First-principles data

Calculations on Pb$_3$ZrSn$_2$O$_9$ in Cmmm, #65 (at the lattice parameters of Pb$_3$ZrTi$_2$O$_9$) with DFT (r2SCAN) (remark: doubtful) yield a CBM effective mass of 0.30 m₀. Calculations on Li$_2$ThN$_2$ in P-3, #147 (at 9 GPa) with r2SCAN+rVV10 yield a theoretical direct band gap of 2.646 eV. With HSE06@PBE, we obtain for KLiTaNbO$_6$ in C2, #5 a theoretical bandgap of 5.7 eV. With r2SCAN+D4, we obtain for Cu2AlGaO4 in Imm2 a CBM effective mass of 0.57 m₀. With DFT (PBE), we obtain for alpha-Li$_2$O (remark: without LO-TO splitting) a top zone-centre optical mode of 522 cm⁻¹. Experimentally, Li2O (Fm-3m) has a highest zone-centre phonon of 520 cm⁻¹ (antifluorite, powder, Raman spectroscopy). With DFT (PBE), we obtain for Ge$_2$Si$_5$C$_5$ in Cm, #8 (at 16 GPa) (remark: doubtful: the cell isn't fully relaxed) an average DOS within approximately ±0.4 eV of the Fermi level of 0.276 states/eV per atom. With TPSS, we obtain for a 2D sheet of As$_4$Se$_4$BrClI$_2$ (ε$_{xx}$ = +2.25%, other strain components zero, x ∥ shortest lattice vector) a VBM depth below vacuum of 5.4 eV. Calculations on Nb$_2$SnGeO$_8$ in Cmm2, #35 with DFT (PBEsol) yield a formation enthalpy of -2.2 eV/atom.